Calculated properties

## Y5CoAg4 intermetallic (space group No. 123)
r2SCAN results
lattice constant a: 3.552 Å
lattice constant c: 18.23 Å
density: 6.753 g/cm³
mean distance to the nearest neighbour: 3.087 Å

## Ta5W3 intermetallic (space group No. 123), -0.8% axial strain in the [001] direction
r2SCAN results
lattice constant a: 3.258 Å
lattice constant c: 12.93 Å
density: 17.63 g/cm³
mean distance to the nearest neighbour: 2.782 Å
shortest distance from Ta to its first shell of neighbours: 2.770 Å
longest distance from Ta to its first shell of neighbours: 3.308 Å

## tungsten molybdenum nitride (WMo5N3) (space group No. 156), +1% (0001) biaxial strain
r2SCAN results
lattice constant a: 2.908 Å
lattice constant c: 14.89 Å
density: 10.75 g/cm³
mean distance to the nearest neighbour: 2.152 Å
shortest distance from N to its first shell of neighbours: 2.147 Å
longest distance from N to its first shell of neighbours: 2.170 Å

## Gd2CN2O2 (space group P-3m1), +1.6% biaxial strain in the (0001) plane
PBEsol results
lattice constant a: 3.815 Å
lattice constant c: 8.068 Å
density: 6.313 g/cm³
mean distance to the nearest neighbour: 1.827 Å
shortest distance from Gd to its first shell of neighbours: 2.270 Å
longest distance from Gd to its first shell of neighbours: 2.589 Å
experimental value: unstrained Gd2CN2O2 (P-3m1): a = 3.781 Å (powder X-ray diffraction)